First-principles data

At the DFT (PBE) level, Sr₂FePtO₆ (space group P4/mmm, No. 123) shows an average volume per atom of 12 Å^3/atom.
At the DFT-LDA level, boron antimonide (BSb) (space group P6₃/mmc, No. 194) shows an average volume per atom of 22 Å^3/atom.
At the PBE+U level, Mn₉Ni₃O₁₆ (space group C2, No. 5) shows an average volume per atom of 11 Å^3/atom.
According to r2SCAN meta-GGA, CoSO4 (space group Cmcm) (+1.2% biaxial strain in the (100) plane) has an average volume per atom of 11 Å^3/atom. Experiment gives unstrained CoSO4 (Pnma) a volume of 11.45 Å³/atom (diffraction).
According to PET-OMat-S+D3(BJ) (machine-learned potential), phosphorus(III) bromide (PBr₃) (space group P6₃, No. 173) has an average volume per atom of 33 Å^3/atom.
According to optB88-vdW, WNbTe₄ (space group P2₁/m, No. 11) has an average volume per atom of 28 Å^3/atom.
According to DFT (PBEsol), PtPdSnSi (space group Pmc2₁, No. 26) has an average volume per atom of 17 Å^3/atom.
At the MACE-MPA-0 (machine-learned potential) level, Ba3SrTa2O9 (space group P-3m1) shows an average volume per atom of 16 Å^3/atom. When Ba3SrTa2O9 (P63/mmc) is measured, the volume is 16.34 Å³/atom (diffraction).
At the PET-MAD-S 1.6 (machine-learned potential) level, BaW6O18 (space group P6mm) shows an average volume per atom of 14 Å^3/atom.
At the DFT (PBEsol) level, HfW₄C₅ (space group R3̄m, No. 166) shows an average volume per atom of 11 Å^3/atom.
According to WC, AgInO2 (space group R-3m) (at 20 GPa) has an average volume per atom of 12 Å^3/atom.
According to DFT (PBE), CdHgO₂ (space group P4/mmm, No. 123) has an average volume per atom of 14 Å^3/atom. As measured, CdHgO2 (C2/m) has a volume of 15.04 Å³/atom (diffraction).